Computed values

CoSe2 in C2/m, #12, (100) face, 8.8 Å film
functional: GGA-PBEsol
theoretical band gap: 0.00 eV
experiment: bulk CoSe2 (pyrite, Pa-3): band gap = 0 eV (a metal, no gap)

Re4CrSi3 in I4/mcm, #140
functional: r²SCAN+SOC
theoretical band gap: 0.00 eV

MgMnP in P4/nmm, #129, (100) face, 7.4 Å film
functional: GGA-PBEsol
theoretical band gap: 0.00 eV

TiTa2Si2Ge4 in C2, #5
functional: GGA-PBEsol
theoretical band gap: 0.00 eV

HfZrCTe in P-3m1, #164, (11-20) face, 3.5 Å film
functional: HSE
theoretical band gap: 0.00 eV

Y4PtIn3 in P4/mmm, #123, (110) face, 10.0 Å film
functional: HSE
theoretical band gap: 0.00 eV

CuIn3 in P21/m, #11, (110) face, 7.1 Å film
functional: HSE
theoretical band gap: 0.00 eV

BaMg2Sb2 in P-3m1, #164
functional: HSE
theoretical band gap: 1.36 eV

ScRhPtIn in I-4m2, #119, (100) face, 6.4 Å film
functional: HSE12s
theoretical band gap: 0.00 eV

LuB12 in Fm-3m, #225, (001) face, 11.1 Å film
functional: HSE
theoretical band gap: 0.00 eV
experiment: bulk LuB12 (Fm-3m): band gap = 0 eV (a metal, no gap)

ordered Sc0.6Ga0.4N in Immm, #71, (010) face, 4.4 Å film
functional: HSE
theoretical band gap: 2.37 eV

Ge3S2Se4, nanosheet
functional: WC
remark: doubtful: the result may owe much to the strain of another method's geometry
theoretical band gap: 0.00 eV

InAl3P2As2 in R3m, #160, (11-20) face, 8.0 Å film
functional: r²SCAN
theoretical band gap: 1.64 eV

Ba2PoMnO6 in Fm-3m, #225, (110) face, 5.8 Å film
functional: vdW-DF-C09
remark: not the ground state
theoretical band gap: 0.81 eV

MnReAl in I4mm, #107
functional: PBEsol+DMFT
theoretical band gap: 0.00 eV

Ca4Ag16Bi3Sb in P-43m, #215
functional: GGA-PBEsol
theoretical band gap: 0.00 eV

ScZr7 in Immm
functional: HSE
theoretical band gap: 0.00 eV

CaMgP2Te3Se3 in P1, #1
functional: DFT-LDA
theoretical band gap: 1.41 eV

N2S3Cl2 in P21, #4, nanosheet, 2 layers
functional: TASK
theoretical band gap: 2.10 eV

LiInF3 in P-1, #2, (010) face, 9.5 Å film
functional: HISS+SOC
theoretical band gap: 0.00 eV

YScGa, thin film exposing the (100) face, about 8 Å thick (on the ordered crystal's own axes), with Cd for the outermost Ga
functional: HSEsol
theoretical band gap: 0.00 eV

Sr2CeO4 in Pbam, #55, (100) face, 6.1 Å film
functional: sX-LDA
theoretical band gap: 2.85 eV

AgSnCrSe3 in Cmcm, #63, (010) face, 21.5 Å film
functional: r²SCAN
theoretical band gap: 0.00 eV

BaNbRhAs2 in I-4m2, #119, (100) face, 10.2 Å film
functional: r²SCAN+SOC
theoretical band gap: 0.00 eV